SnGe3C2 (space group P3m1, #156) (at p = 5 GPa) was studied in hybrid DFT (HSE06), where its frequency of the lowest Γ-point optical mode (negative values denote imaginary frequencies) equals 60.07 1/cm.
Within r2SCAN+D3(BJ)-ATM, rhombohedral KNbO3 (+3% [11-20]/[1-100] shear strain) is found to have a calculated VBM–CBM gap of 2.54 eV.
Within r2SCAN+D3(BJ)-ATM, Sr2ZnO2Br2 (space group C2/m, #12) is found to have a ΔE_f of -2.50 eV atom⁻¹.
GaP was studied in GFN1-xTB (tight binding), where its atomic volume equals 22.5 Å^3/atom. Experimentally, GaP (F-43m) has a volume of 20.24 Å³/atom (diffraction).
Within hybrid DFT (HSE06), Rb3KI4 (space group Cmmm) (-1% biaxial strain in the (001) plane) is found to have a calculated min. direct gap of 4.852 eV.
In4SeS3 (space group Pm) was studied in vdW-DF-C09, where its energy relative to the composition-weighted average of InS and InSe in their R-3m forms equals 3.667 meV/atom.
VP (space group Cmcm, #63) was studied in DFT (r2SCAN), where its atomic volume equals 12.6 Å^3/atom. Experiment gives VP (P63/mmc) a volume of 13.62 Å³/atom (diffraction).
CdSn4S5 (space group I4, #79) was studied in DFT (r2SCAN) (remark: doubtful: this method may have relaxed the cell to another structure than the given one), where its average electron effective mass equals 0.26 mₑ.
Within AM05, MnSiAl (space group P42/mmc, #131) is found to have a magnetic moment of 0.31 μB/atom.
Cu2Te2S (space group C2/m, #12) was studied in DFT (PBEsol), where its density of states within about 0.2 eV of the Fermi energy equals 0.467 states/eV per atom, its VRH shear modulus G equals 13.03 GPa, its E_VRH equals 36.82 GPa, its Voigt-Reuss-Hill Poisson ratio ν_VRH equals 0.413, its polycrystalline longitudinal elastic wave velocity v_l equals 3.734 km/s and its transverse wave speed c_T in a polycrystalline solid equals 1.440 km/s.
Within AM05, La3SnO (space group Pm-3m, #221) is found to have a bulk modulus of 76 GPa.
Within r2SCAN+D3(BJ)-ATM, Ba4SnSiO8 (space group Pm) is found to have an atomic volume of 18.3 Å^3/atom.